Computed values

With MACE-MPA-0 (machine-learned potential), we obtain for tetragonal YSb2O4Cl (P4/mmm) a bulk modulus B of 82 GPa.
Calculations on tetragonal LuPt2Al2 (P4/nmm) (-2% uniaxial strain parallel to [110]) with DFT-r2SCAN yield a ⟨ε_⊥⟩ of 0.625 %.
Calculations on Cd3Zn2Se4Te (Imm2) with Stillinger-Weber (force field) yield an atomic volume of 27 Å³/atom.
With PET-OMat-S (machine-learned potential), we obtain for hexagonal AlB5N5As (P-6m2) (remark: doubtful: it includes the strain energy of another functional's geometry) an E_f of 0.0 eV atom⁻¹.
Calculations on orthorhombic K3NaAg2SbBi (Imm2) with DFT-HSE06 yield a calculated density of 4.225 g/cc, a mean distance to the closest neighbouring atom of 3.124 angstrom, an a of 10.38 angstrom, a lattice parameter b of 12.45 angstrom and a c-axis lattice parameter of 8.354 angstrom.
Calculations on ScMn2Ge4 (I4/mmm) with PBEsol+DMFT yield a largest long-lived d-shell local moment in the paramagnetic state of 3.006 μ_B and a max. d-shell μ_inst of 3.284 μ_B.
Calculations on monoclinic C2H5N7O4 (P21/c) with HSE06+D3(BJ) yield an atomic volume of 10 Å³/atom. As measured, C2H5N7O4 (P21/c) has a volume of 9.37 Å³/atom (153 K, diffraction).
With HSE06+D3, we obtain for monoclinic ordered In0.25Al0.625Ga0.125Te0.5S0.5 (Cm) (+2.4% biaxial strain parallel to (100)) a maximum distance from Ga to its first-shell neighbors of 2.519 angstrom and a relative change in the (100) interplanar spacing of -1.774 %.
With r2SCANh, we obtain for rhombohedral GeBr3 (R-3) (using the SiBr3 cell parameters) a calculated smallest direct gap of 3.869 eV.
Calculations on Mn2AgAl3 (P4/mmm) with DFT-PBEsol yield a bulk modulus B of 129 GPa.
With DFT-PBEsol, we obtain for triclinic Ag3AuHg2O8 (P-1) a harmonic mean of the directional hole effective masses of 2.678 m₀.
With MACE-MPA-0 (machine-learned potential), we obtain for rhombohedral Sn4C3O (R-3m) a wavenumber of the lowest-lying optical phonon at the Brillouin zone centre (negative if imaginary) of -137.5 cm-1.
Calculations on wurtzite ZnO (P63mc) (+1.5% shear strain between [11-20] and [1-100]) with DFT-PBEsol yield an effective mass of electrons of 0.14 m₀. In experiments on unstrained ZnO (wurtzite, P63mc), the electron mass is 0.24 m_e.
Calculations on orthorhombic Cs2PdF3Cl (Amm2) with DFT-r2SCAN yield a calculated band gap of 2.1 eV.
Calculations on rhombohedral PbTaNbV2O11 (R3m) (-1% biaxial strain parallel to (0001)) with DFT-r2SCAN yield an atomic volume of 15 Å³/atom.
With PET-OMat-S (machine-learned potential), we obtain for orthorhombic Ga2SSe2 (Immm) (remark: without LO-TO splitting) a highest phonon wavenumber at q = 0 (without LO–TO splitting) of 221 cm-1.